Calculated properties

At the LDA level, sinoite (Si$_{2}$N$_{2}$O) shows a mean atomic volume of 11.6 Å³/atom. When it is measured, the volume is 11.70 Å³/atom (diffraction).
According to GGA-PBEsol, Ba1 Pb1 Pt1 (P$\bar{6}$m2, no. 187) has an E$_{form}$ of -0.53 eV/atom.
At the GGA-PBE level, Au1 Cr1 Zn2 (P4/mmm, no. 123) (remark: not the ground state) shows a net magnetization of 0.84 μ_B/atom.
At the GFN1-xTB (tight binding) level, Co2 Ni1 Si6 (P$\bar{3}$m1, no. 164) shows a mean atomic volume of 14.0 Å³/atom.
At the rev-vdW-DF2 level, B1 C1 W1 Zr1 (R3m, no. 160) (under +0.75% shear between [0001] and [1$\bar{1}$00]) shows an average DOS within approximately ±0.2 eV of the Fermi level of 0.390 states/eV per atom, an average band velocity magnitude at E$_{F}$ of 4.623 10⁵ m/s, a strain energy per atom of 0.449 meV/atom and a tangential stress of 1.600 GPa.
At the r²SCAN level, B2 RuAl (Pm-3m) (+1.2% uniaxial strain along [001]) shows a theoretical band gap of 0.00 eV. When unstrained RuAl (Pm-3m) is measured, the band gap is 0 eV (metallic, no gap).
At the GGA-PBEsol level, BeO (F-43m) shows a G$_{VRH}$ of 153.5 GPa, a Young's modulus E in the Hill approximation of 372.7 GPa, an elastic stiffness constant C$_{11}$ of 343.0 GPa, an elastic stiffness constant C$_{12}$ of 154.2 GPa and an elastic stiffness constant C$_{44}$ of 212.6 GPa. In the lab, BeO (P63mc) shows a shear modulus of 161.8 GPa (polycrystal, 298 K) and a Young's modulus of 345 GPa (ceramic, 99.5% pure).
At the LDA level, Nb1 Si6 Ta2 (C222, no. 21) (under biaxial strain of -1% in the (001) plane) (remark: doubtful: it includes the strain energy of another functional's geometry) shows a strain energy per atom of -6.829 meV/atom.
According to revTPSS, Co1 Ni1 Si1 (P3m1, no. 156) (at the lattice parameters of PtNiSi) has a net magnetization of 0.32 μ_B/atom.
According to GGA-PBE, Fe1 Lu1 Ni1 O4 (R3m, no. 160) (under biaxial strain of -1% in the (0001) plane) has a strain perpendicular to the (0001) plane of 0.999 %.
At the LAK level, Nb1 S7 Se1 W3 (P3m1, no. 156) shows an average DOS within approximately ±0.4 eV of the Fermi level of 0.202 states/eV per atom.
At the PBE+U level, C2 Eu1 Ru2 (Fddd, no. 70) shows an a-axis lattice constant of 6.191 angstrom, a cell length b of 9.139 angstrom and a lattice constant c of 9.978 angstrom.
At the LDA level, O1 Pb1 (Cmc2$_{1}$, no. 36) (at the lattice parameters of SnO) shows an effective mass of electrons of 0.26 m_0.
At the GGA-PBEsol level, hexagonal HfB$_{2}$ (uniaxial strain ε = +1.6% along [0001]) shows a lowest zone-center optical phonon frequency (negative if imaginary) of 440.9 cm⁻¹.
According to r²SCAN, Zr4Nb2CN5 (P-3m1) (remark: doubtful) has an E$_{form}$ of -1.55 eV/atom.
At the MACE-MPA-0 (machine-learned potential) level, Al5Co2MnNi2 (P4/mmm) shows a lowest zone-center optical phonon frequency (negative if imaginary) of 93.19 cm⁻¹.